magnesium aluminate spinel, +2% uniaxial strain along [110], other dimensions held; optB88-vdW; calculated E$_g$ 5.25 eV
Fr$_3$CsBr$_4$Cl$_4$ [Amm2]; HSE06 (remark: without LO-TO splitting); highest phonon wavenumber at q = 0 (without LO–TO splitting) 260 cm-1
MnCo [Pmma], +1% biaxial strain in the (001) plane, other dimensions held; HSE06; density of electronic states g(E) within roughly 0.2 eV on either side of the Fermi level 0.445 states/eV per atom; Fermi-surface average of v$_F$ 5.634 10⁵ m/s; strain energy E$_s$ 4.911 meV atom⁻¹; average in-plane normal stress (+ tensile, − compressive) 7.602 GPa
RhZr intermetallic [Pm-3m]; MACE-MPA-0 (machine-learned potential); volume 18.0 Å³/atom; vs measured: volume 17.89 Å³/atom (diffraction)
Sn$_2$Ge$_2$Se$_3$Te [Pm], +4.5% uniaxial strain along [010]; HSE06; calculated E$_g$^dir 1.001 eV
Zr$_2$TiNbGe$_2$ (zirconium titanium niobium germanide) [P-4m2]; r2SCAN; room-temperature resistivity 33.8 μΩ cm
ScInN$_2$ (scandium indium nitride) [Pmmn], -2% uniaxial strain along [001]; WC; calculated E$_g$^dir 2.083 eV
CdZn$_3$Se$_4$ (cadmium zinc selenide) [P-4m2], +1.5% biaxial strain in the (110) plane, other dimensions held; PBEsol (remark: without LO-TO splitting); highest phonon wavenumber at q = 0 (without LO–TO splitting) 222 cm-1